formula  symmetry  system  experiment  functional  result
Zn2MgSe3  Imm2, #44  -  -  DFT-PBEsol  directional harmonic mean hole mass ⟨1/m_h*⟩⁻¹ 0.300 m_0; arithmetic mean of the Voigt and Reuss shear moduli 22.27 GPa; Young's modulus E in the Hill approximation 59.27 GPa; ν_H 0.331; longitudinal sound speed in the polycrystalline material 4.383 km s⁻¹
Ni3PdGe2Si2  Pm, #6  -  -  PET-OMat-S (machine-learned potential)  bulk modulus B 141 GPa
SnGeSi2O8  Pmmm  -  -  MACE-MPA-0 (machine-learned potential)  ΔE_f -2.15 eV per atom
ZnCdMgS3  P3m1, #156  -  -  DFT-PBEsol  directional harmonic mean hole mass ⟨1/m_h*⟩⁻¹ 0.466 m_0; arithmetic mean of the Voigt and Reuss shear moduli 21.11 GPa; Young's modulus E in the Hill approximation 57.11 GPa; elastic modulus C11 98.44 GPa; elastic modulus C12 49.18 GPa
ordered Cd0.5Hg0.5S0.5Se0.5  R3m, #160  -  -  DFT-HSE06  calculated E_g 0.79 eV
Al2ErGe2  P-3m1, #164  -  -  DFT-PBE  magnetic moment per atom 0.46 Bohr magnetons per atom
Sc2BiTiO6  R32, #155  under 4 GPa  -  DFT-r2SCAN  magnetic moment per atom 0.10 Bohr magnetons per atom
GaCu2Sr  R-3m, #166  under uniaxial strain of +0.5% in the [0001] direction  unstrained GaCu2Sr (R-3m): volume 20.96 Å³/atom (diffraction)  DFT-PBEsol  volume per atom 20.4 Å^3/atom
Fe17Sm2C2  C2/m, #12  -  -  DFT-PBE  ΔE_f -0.04 eV per atom
Fe3Mn  P4/mmm, #123  -  -  DFT-PBE  volume per atom 11.2 Å^3/atom
antifluorite lithium telluride  Fm-3m, #225  -  -  DFT-PBE  directional harmonic mean hole mass ⟨1/m_h*⟩⁻¹ 0.472 m_0; arithmetic mean of the Voigt and Reuss shear moduli 18.59 GPa; Young's modulus E in the Hill approximation 45.09 GPa; elastic modulus C11 46.92 GPa; elastic modulus C12 15.77 GPa
Ba2LaCu3O7  Pmmm  -  -  DFT-PBE  volume per atom 14.3 Å^3/atom